GeTe (F-43m) by r²SCAN → formation energy per atom 0.28 eV per atom [observed: GeTe (R3m): formation enthalpy = -33.4 kJ/mol (298 K)]
CuAu-ordered Al0.5Ga0.5N (P-4m2) by PBE → volume per atom 11.2 Å^3/atom
Mo6Co6B (Fd-3m) by PBE → formation energy per atom -0.06 eV per atom
AuLi3 (Fm-3m) by r²SCAN+D4 → volume per atom 15.0 Å^3/atom [observed: volume = 15.64 Å³/atom (diffraction)]
In3ScO6 (R3), +2% [11-20] uniaxial strain, lateral dimensions fixed by PBEsol (remark: doubtful) → harmonic mean of the directional hole effective masses 1.918 m₀
VWN2 (P4/mmm), constrained to the ZrVN2 lattice by PBEsol (remark: doubtful) → magnetic moment 0.23 μB per atom
ordered Zr0.5Ti0.5O2 (P2/c), (001) in-plane biaxial strain of -2.4% by rigid-ion Morse (force field) → strain energy Es 16.73 meV/atom, mean in-plane normal stress in the tension-positive convention -8.617 GPa
LuCuNCl (P3m1) by PBE → computed bandgap 1.62 eV
AlIn2As3 (P3m1), constrained to the In2AlSb3 lattice by PBEsol → compression modulus 18 GPa
alpha-tungsten semicarbide (P-3m1) by PBEsol → volume per atom 12.3 Å^3/atom
4H-silicon carbide (P6_3mc) by LDA (remark: doubtful: it includes the strain energy of another functional's geometry) → energy difference ΔE with respect to the R3m phase -0.02 meV/atom
Hg3Ba (Pm-3m) by r²SCAN (remark: doubtful) → mean Fermi speed 4.636 10⁵ m/s
BaGeF6 (barium hexafluorogermanate) (R-3m), (0001) in-plane biaxial strain of +2.4% by PBE (remark: doubtful) → softest optical mode frequency at q = 0 (negative if unstable) 48.24 cm-1
Ga3GdO6 (Cm), (001) in-plane biaxial strain of +2.4% by PBE → magnetic moment 0.70 μB per atom
K2BrI (P4/mmm) by LDA → volume per atom 31.2 Å^3/atom
MoSSe (P6_3mc), uniaxial [1-100] strain of +1.6% by PBE+D3(BJ) → average strain perpendicular to the loading direction -0.287 %